Calculated properties

LaTiNi2Zn (I-4m2) | HSE06 hybrid DFT | lowest optical phonon at the zone centre (negative if imaginary) 78.17 cm⁻¹
orthorhombic ordered In0.25Ga0.75As (Pmm2, orthorhombic), (010) biaxial strain, ε = +1% | DFT-LDA | calculated band gap 0.00 eV; vs lab value: In0.25Ga0.75As (alloy, F-43m): band gap = 1.18 eV (film, strained on GaAs, optical measurement)
monoclinic Tl2ZrCl4IBr (Cm, monoclinic) | r2SCAN meta-GGA | density 4.869 g/cm³ | mean distance to the nearest neighbour 2.727 Å | lattice constant a 13.17 Å | lattice constant b 7.182 Å | β of the conventional cell 123.5 ° | mean distance from Br to its nearest neighbour 2.634 Å
orthorhombic ordered ZnS0.4Se0.6 (Imm2, orthorhombic), +2.4% [010] uniaxial strain, lateral dimensions fixed | r2SCAN meta-GGA | calculated smallest direct gap 1.928 eV; vs lab value: ZnS0.4Se0.6 (alloy, F-43m): band gap = 2.83 eV (film, optical transmittance)
hexagonal ordered Lu2CS0.5Se0.5 (P-6m2, hexagonal), same cell size and shape as Sc4C2SSe | HSE12 | density of states within about 0.2 eV of the Fermi level 0.015 states/eV per atom
orthorhombic In2Al3As3Bi2 (Imm2, orthorhombic) | DFT (PBEsol) | lowest optical phonon at the zone centre (negative if imaginary) 18.65 cm⁻¹ | mean lattice thermal conductivity at 300 K 3.731 W/(m K) | mean lattice thermal conductivity at 300 K with a single isotope of each element 3.732 W/(m K)
orthorhombic BaPtAu4 (Cmmm, orthorhombic) | HISS (remark: without LO-TO splitting) | top optical phonon 171 cm-1
Mg2La2Au2Si3Ge (C2) | vdW-DF2 | energy of formation -0.50 eV/atom
monoclinic In2B2AsBi3 (C2, monoclinic) | DFT (PBEsol) | energy of formation 0.40 eV/atom
Cd5S3Se2 (R3m) | mBEEF | calculated smallest direct gap 1.385 eV
monoclinic SrCa5O6 (C2/m, monoclinic) | DFT (PBEsol) | static permittivity 17.4
cubic ZnNbCu4 (F-43m, cubic) | DFT (PBEsol) | lowest optical phonon at the zone centre (negative if imaginary) 74.93 cm⁻¹
tetragonal MnNbPt2 (P4/mmm, tetragonal) | DFT (PBEsol) (remark: without LO-TO splitting) | top optical phonon 204 cm-1
tetragonal Zr2Si (dizirconium silicide) (I4/mcm, tetragonal), (001) biaxial strain, ε = +0.8% | SCAN | density of states within about 0.2 eV of the Fermi level 0.447 states/eV per atom
Rb2CdF2Cl2 (I4/mmm) | r2SCAN+D4 | static permittivity 6.0
triclinic LiAgMgSiSe3Te (P1, triclinic) | MACE-MPA-0 (machine-learned potential) | energy of formation -0.67 eV/atom